DFT results

Experiment gives Sn (I41/amd) at ambient pressure a volume of 27.05 Å³/atom (diffraction). MACE-MPA-0 (machine-learned potential) predicts that bcc Sn (at 0.5 GPa) has a mean atomic volume of 27.1 Å^3/atom.

RPBE predicts that orthorhombic HfSnSi₂O₈ (Immm) has a mean atomic volume of 10.6 Å^3/atom.

Experimentally, Cu3PS4 (Pmn21) has a volume of 17.52 Å³/atom (diffraction). r2SCAN gives monoclinic Cu₃PS₄ (Pm) a mean atomic volume of 17.4 Å^3/atom.

PBE gives rhombohedral ordered Sn₀.₂₅Ge₀.₆₂₅Si₀.₁₂₅ (R3m) a mean atomic volume of 26.4 Å^3/atom.

PBEsol predicts that monoclinic Cr₃Te₄ (C2/m) (magnetic ordering: ferromagnetic) has a mean atomic volume of 23.0 Å^3/atom.

As measured, ScRh (Pm-3m) has a volume of 16.45 Å³/atom (diffraction). SCAN predicts that CsCl-type ScRh has a mean atomic volume of 16.3 Å^3/atom.

CHGNet 0.3.0 (machine-learned potential) gives rhombohedral YCrO₃ (R3̄c) (remark: not the ground state) a mean atomic volume of 11.4 Å^3/atom.

SevenNet-l3i5 (machine-learned potential) predicts that TaCrN2 (P4/mmm) (+1.5% biaxial strain in the (001) plane) has a mean atomic volume of 10.2 Å^3/atom.

PBEsol predicts that GaAlN2 (P3m1) (-0.5% uniaxial strain along [1-100]) has a mean atomic volume of 10.9 Å^3/atom.

r2SCAN predicts that rhombohedral ordered Hg₀.₅Zn₀.₅S₀.₅Se₀.₅ (R3m) (+3% equibiaxial strain in (0001)) has a mean atomic volume of 25.2 Å^3/atom.

PET-OMat-S (machine-learned potential) predicts that orthorhombic VFe₇B₄ (Cmm2) has a mean atomic volume of 9.1 Å^3/atom.

In the lab, PbTe (Fm-3m) shows a volume of 33.73 Å³/atom (diffraction). GFN1-xTB (tight binding) gives rock-salt PbTe (Fm-3m) a mean atomic volume of 30.1 Å^3/atom.

LDA gives orthorhombic Sn₂CSi₅ (Cmm2) a mean atomic volume of 19.9 Å^3/atom.

Measurements on ZnGeN2 (Pna21) find a volume of 11.40 Å³/atom (diffraction). PET-MAD-S 1.6 (machine-learned potential) gives orthorhombic ZnGeN2 (Pna21) a mean atomic volume of 11.3 Å^3/atom.

PET-OMat-S (machine-learned potential) gives tetragonal GdRu₂Ge₂ (I4/mmm) a mean atomic volume of 18.2 Å^3/atom.

LAK gives rhombohedral Zr₂CSi (R3̄m) (at 2 GPa) a mean atomic volume of 16.3 Å^3/atom.